{"compound": "Ga1 O2 Tl1", "space_group": "Ima2", "system": "neutral Ar(i) center, relative to the pure elements, supercell of 32 atoms", "method": "r2SCAN", "defect formation enthalpy ΔH_f [eV]": 3.87}
{"compound": "Ge9Si5", "space_group": "Imm2", "method": "HSE06", "computed maximum gap around the Fermi energy [eV]": 0.963, "computed highest occupied to lowest unoccupied eigenvalue gap [eV]": 0.963}
{"compound": "As1 B4 P2 Sb1", "space_group": "P-4m2", "system": "S(As) center, 1 in every 8 substituted", "method": "r2SCAN+D3(BJ)", "remark": "doubtful", "substitution energy E_sub [eV]": 1.10}
{"compound": "Ir1 Sc1 Y1(10-10) surface", "space_group": "P-62m", "system": "6.1 Å thick film", "method": "HLE17", "WF [eV]": 3.13}
{"compound": "Ti2Ru", "space_group": "I4/mmm", "system": "Mo substituting for Ti, 1 in 18", "method": "r2SCAN", "substitution energy E_sub [eV]": 0.28}
{"compound": "VO (vanadium monoxide)", "space_group": "P4/nmm", "system": "(001) slab, 4.5 Å thick film", "method": "PBEsol", "density of states within about 0.2 eV of the Fermi energy [states/eV per atom]": 0.942, "spin polarization around the Fermi energy [%]": 19.84}
{"compound": "Co2 In3 Zr3", "space_group": "P31m", "system": "neutral V(Co) center, 24-atom supercell", "method": "r2SCAN", "average nearest-neighbor outward relaxation at the defect site [Å]": 0.012, "max. displacement of host atoms [Å]": 0.086}
{"compound": "GeSiO4", "space_group": "P-421m", "system": "neutral Ge vacancy, 24-atom cell", "method": "PBEsol+D3", "remark": "doubtful: the moment doesn't fit the electron count, so bands are partly filled on this k-mesh", "net spin magnetization integrated over the cell [Bohr magnetons]": 3.656, "maximum atom-resolved spin moment [Bohr magnetons]": 0.345}
{"compound": "As3 Mg1 P1", "space_group": "Pc", "method": "SCAN+rVV10", "onset of the high-absorption region (α ≥ 10/μm) [eV]": 1.957, "reflectivity R(λ = 589 nm) [%]": 36.51, "589 nm refractive index": 3.966, "extinction coefficient at 589 nm": 0.573, "193 nm refractive index": 1.666, "extinction coefficient at 193 nm": 2.582}
{"compound": "Cu2 O8 Ru3(100) surface", "space_group": "C2/m", "system": "9.4 Å thick film", "method": "r2SCAN+rVV10", "net spin moment [μB/atom]": 0.15}
{"compound": "BiTaO4", "space_group": "P-1", "system": "As substituting for Ta (site 2 of 2), 25% As", "method": "mBJ", "computed maximum gap around the Fermi energy [eV]": 4.032, "computed highest occupied to lowest unoccupied eigenvalue gap [eV]": 4.032, "measured": "undoped BiTaO4 (P-1): band gap 3.06 eV (powder, UV-vis diffuse reflectance)"}
{"compound": "Ag1 Ca4 Pt3(10-10) surface", "space_group": "R-3m", "system": "4.3 Å thick film", "method": "r2SCAN", "nearest-neighbor distance averaged over all atoms [Å]": 2.821, "extent of the slab's atomic coordinates along the surface normal [Å]": 3.708, "minimum atomic pair distance r_min [Å]": 2.715}